Simulation summary

According to r²SCAN+rVV10, MgInAl2AsSe4 (P1) has an average volume per atom of 25.9 Å^3/atom.
According to r2SCAN, Sr3CrO5 (P4/ncc) has an average volume per atom of 15.3 Å^3/atom.
According to B3LYP, CaCd11Zn11BeO24 (P1) has an average volume per atom of 14.3 Å^3/atom.
At the r2SCAN level, TiTa2O6 (P4_2/mnm) shows an average volume per atom of 11.6 Å^3/atom.
According to r²SCAN+rVV10, Mg3Sb2 (P-3m1) has an average volume per atom of 25.9 Å^3/atom. In the lab, it shows a volume of 26.18 Å³/atom (diffraction).
At the HSE06 level, Bi8Ge6O23(O2) (P1) shows an average volume per atom of 15.7 Å^3/atom.
At the r2SCAN level, ZnGeWO6 (P312) shows an average volume per atom of 10.0 Å^3/atom.
At the r²SCAN+rVV10 level, HgAl2S4 (Fd-3m) shows an average volume per atom of 19.4 Å^3/atom. In experiments on HgAl2S4 (I-4), the volume is 22.07 Å³/atom (diffraction).